Simulation summary

When ordered Hg0.5Zn0.5S(100) surface (Pna2_1) (10.2 Å slab) is calculated with TM (remark: doubtful: it includes the strain energy of another functional's geometry), the surface energy σ is 0.34 J m-2.

We ran HSE12s on the (010) face of MnRh6Al5 intermetallic (Cmmm) (6.3 Å slab) (remark: doubtful) and found that its spin polarisation of the electronic states near the Fermi level is 18.96 %.

When the (100) surface of MnBiS2Br (C2/m) (12.5 Å film) is calculated with r2SCAN meta-GGA (remark: not the ground state), the conduction band minimum below the vacuum level is 3.85 eV.

We ran N12 on NiCu2Al intermetallic (R3m) and found that its density of electronic states g(E) within roughly 0.2 eV on either side of the Fermi level is 0.416 states/eV per atom and its average Fermi velocity is 5.741 10⁵ m/s.

We ran r2SCAN meta-GGA on the (11-20) face of InCrO2 (indium chromium oxide) (R-3m) (4.5 Å slab) and found that its work function Φ is 3.85 eV.

We ran GGA-PBEsol on NiCr2S4 (I41/amd) (remark: doubtful) and found that its length of lattice vector a is 6.748 angstrom and its c lattice constant is 9.541 angstrom.

When an ultrathin sheet of ZrSSe (Pmn2_1) (5-layer-thick film) is calculated with r2SCAN+D3(BJ), the directionally averaged hole effective mass (harmonic mean) is 0.239 m0.

We ran HSE06 hybrid DFT on the (10-10) surface of Mg5Zn (R32) (4.6 Å film) and found that its work function Φ is 3.52 eV.

We ran r2SCAN meta-GGA on magnesium on the nickel site in hexagonal nickel nitride (1 in every 18 substituted) and found that its ΔE_sub is -0.60 eV.

When LaRhC2 (P41) is calculated with r2SCAN meta-GGA, the length of lattice vector a is 3.981 angstrom and the c lattice constant is 15.32 angstrom. In the lab, it shows a = 3.97, c = 15.331 Å (tetragonal CeRhC2-type, powder XRD).

When Ti7RhAl4C4 (titanium rhodium aluminum carbide) (C2/m) (dopants close together) is calculated with r2SCAN meta-GGA, the shortest Rh–Rh distance is 3.217 angstrom.

When lead on the aluminum site (site 1 of 2) in InAl2P3 (indium aluminum phosphide) (R3) (1 in every 16 substituted) is calculated with HSE06 hybrid DFT, the length of lattice vector a is 6.887 angstrom, the c lattice constant is 19.71 angstrom, the average bond length at the dopant site (4 nearest neighbors) is 2.658 angstrom and the relative change in volume per atom is 1.788 %.

We ran HSE06 hybrid DFT on MnCdAl4O8 (F-43m) and found that its shear modulus (VRH average) is 79.32 GPa, its polycrystalline Young's modulus (Hill) is 210.1 GPa, its maximum site-projected spin moment is 4.530 Bohr magnetons, its alloy formation enthalpy from the Fd-3m parent compounds CdAl2O4 and MnAl2O4 is 5.605 meV/atom, its Poisson's ratio (Voigt–Reuss–Hill average) is 0.324 and its speed of sound (longitudinal, polycrystalline) is 8.060 km s⁻¹.

When SnRu4La4GeSi2 (I4mm) is calculated with HSE12, the computed band-gap energy is 0.00 eV.

When the (101) face of HfTa5Mo4 intermetallic (P4/mmm) (9.5 Å slab) is calculated with HISS, the computed band-gap energy is 0.00 eV.

We ran MACE-MPA-0 (machine-learned potential) on the (001) surface of tetragonal YC2 (I4/mmm) (9.2 Å film) and found that its surface energy σ is 1.48 J m-2.

We ran r2SCAN+SOC on BaMgPt2Al intermetallic (I-4m2) (remark: doubtful: it includes the strain energy of another functional's geometry) and found that its formation enthalpy is -0.87 eV/atom.

We ran BLYP on ordered Mg0.5Zn0.5S(110) surface (I-42d) (9.8 Å slab) and found that its ionization energy is 5.91 eV.

When the (110) surface of Au4Al3 (I4/mmm) (12.2 Å film) is calculated with r2SCAN meta-GGA, the mean nearest-neighbour distance is 2.611 angstrom, the film thickness measured between the outermost atomic centers is 10.06 angstrom and the minimum interatomic distance is 2.540 angstrom.

We ran GGA-PBEsol on Ti3Al (trititanium aluminide) (I4/mmm) and found that its formation enthalpy is -0.26 eV/atom. Measurements on Ti3Al (P63/mmc) find a formation enthalpy of -96 kJ/mol.

When neutral aluminum on the tin site in YAlSn2 intermetallic (P4/mmm) (supercell size: 32 atoms, reference: pure elements) is calculated with AM05 (remark: doubtful: it includes the strain energy of another functional's geometry), the E_form is 0.31 eV.

When BaCuSnSb (barium copper tin antimonide) (Cmcm) is calculated with HISS, the computed band-gap energy is 0.00 eV.

We ran HSE06 hybrid DFT on the (100) surface of Ti3MoC4 (I4/mmm) (6.4 Å film) and found that its work function Φ is 3.76 eV.

When Ti4CrGa3 (I4/mmm) is calculated with r2SCAN meta-GGA, the length of lattice vector a is 4.338 angstrom, the c lattice constant is 12.76 angstrom, the mass per unit volume is 6.260 g/cm^3, the mean nearest-neighbour distance is 2.661 angstrom and the minimum interatomic distance is 2.657 angstrom.